Calculated properties

Rb₂CuNiCl₆ (space group #65) by r2SCAN+rVV10 => magnetic moment per atom 0.00 Bohr magnetons per atom
Dy₂AuAl₆Si₄ (space group #166) by DFT (PBE) (remark: 4f moments left out) => magnetic moment per atom 0.00 Bohr magnetons per atom
V3RuP4 (space group Cmce) by DFT (PBE) => magnetic moment per atom 0.00 Bohr magnetons per atom
Ca₂ZnAl₂N₄ (space group #194) by DFT (r2SCAN) => magnetic moment per atom 0.00 Bohr magnetons per atom
NaBH₄ (space group #137) by r2SCAN+rVV10 => magnetic moment per atom 0.00 Bohr magnetons per atom
NaGaO2 (space group Pna21) by DFT (PBE) => magnetic moment per atom 0.00 Bohr magnetons per atom
LiPrTiO₄ (space group #129) by DFT (r2SCAN) (remark: 4f moments left out) => magnetic moment per atom 0.00 Bohr magnetons per atom
Lu2CuRuO6 (space group P21/c) by DFT (r2SCAN) => magnetic moment per atom 0.00 Bohr magnetons per atom
LiMnAs (space group #189) by DFT (r2SCAN) => magnetic moment per atom 0.00 Bohr magnetons per atom
Tl₃TaS₄ (space group #173) by DFT (PBE) => magnetic moment per atom 0.00 Bohr magnetons per atom
TaFeB₄ (space group #65) by DFT (r2SCAN) => magnetic moment per atom 0.13 Bohr magnetons per atom
Li₇SbS₂ (space group #109) by DFT (PBE) => magnetic moment per atom 0.00 Bohr magnetons per atom
SClF₃ (space group #215) by r2SCAN+D4 => magnetic moment per atom 0.00 Bohr magnetons per atom
LuRhSn (space group Pnma) by DFT (r2SCAN) => magnetic moment per atom 0.00 Bohr magnetons per atom
Co₂OCl₂ (space group #70) by DFT (r2SCAN) => magnetic moment per atom 0.00 Bohr magnetons per atom
CuSnF₈ (space group #12) by optB86b-vdW (remark: the magnetic order is undecided) => magnetic moment per atom 0.10 Bohr magnetons per atom
SmAsS (space group #62) by DFT (PBE) (remark: 4f moments left out) => magnetic moment per atom 0.00 Bohr magnetons per atom
U₄BeSi₃ (space group #36) by DFT (r2SCAN) => magnetic moment per atom 0.00 Bohr magnetons per atom
Dy2RuGa6 (space group Fm-3m) by rev-vdW-DF2 (remark: 4f moments left out) => magnetic moment per atom 0.00 Bohr magnetons per atom
Zr₂Ni₂Sn (space group #127) by DFT (PBE) => magnetic moment per atom 0.00 Bohr magnetons per atom
BaCl₂ (space group #225) by r2SCAN+U => magnetic moment per atom 0.00 Bohr magnetons per atom
HgCoGeS4 (space group I-42m) by DFT (r2SCAN) => magnetic moment per atom 0.00 Bohr magnetons per atom
NH4P4NH2I8 (space group P1) by r2SCAN+D4 => magnetic moment per atom 0.00 Bohr magnetons per atom
YPd₂Cd (space group #225) by DFT (PBE) => magnetic moment per atom 0.00 Bohr magnetons per atom
KCl₃ (space group #12) by DFT (r2SCAN) => magnetic moment per atom 0.00 Bohr magnetons per atom
SrTiF4 (space group I41/amd) by DFT (r2SCAN) => magnetic moment per atom 0.33 Bohr magnetons per atom
Li6Cd3As4 (space group R3m) by DFT (r2SCAN) => magnetic moment per atom 0.00 Bohr magnetons per atom
Bi₂TeSe₂ (space group #156) by r2SCAN+rVV10 => magnetic moment per atom 0.00 Bohr magnetons per atom
CrSi₂ (space group #139) by DFT (PBE) => magnetic moment per atom 0.00 Bohr magnetons per atom
Eu₂In (space group #62) by DFT (PBE) => magnetic moment per atom 0.00 Bohr magnetons per atom; vs lab value: saturation moment per atom = 4.8 μB (saturation magnetisation)
BaReO₃Cl₃ (space group #4) by r2SCAN+rVV10 => magnetic moment per atom 0.00 Bohr magnetons per atom
AgPbF8 (space group P-1) by DFT (r2SCAN) => magnetic moment per atom 0.00 Bohr magnetons per atom